Simulation summary

formula & space group & case & experiment & method & remark & atomic volume [Å3/atom] \\
\hline
ZnMg2S2Se & C2, no. 5 & - & - & PET-OMAD-S (machine-learned potential) & - & 18.5 \\
Ba2LaCoO6 & Fm-3m, no. 225 & (001) biaxial strain, ε = -1% & - & GAM & - & 15.2 \\
TaMn2In & P4/mmm, no. 123 & - & - & PET-OMat-S (machine-learned potential) & - & 15.9 \\
WRuCu & I4mm, no. 107 & (110) biaxial strain, ε = -2% & - & DFT-r2SCAN & - & 13.4 \\
CaTiPt6 & P4/mmm, no. 123 & - & - & PET-MAD-S 1.6 (machine-learned potential) & - & 16.0 \\
SnTe & Pm-3m & at 2 GPa & SnTe (Fm-3m) at ambient pressure: volume = 31.11 Å³/atom (diffraction) & DFT-HSE06 & - & 27.3 \\
Nb2AlC MAX phase & P63/mmc, no. 194 & - & - & DFT-PBEsol & - & 14.3 \\
Rb4IrS4 & C2/m, no. 12 & - & - & DFT-r2SCAN & not the ground state & 32.2 \\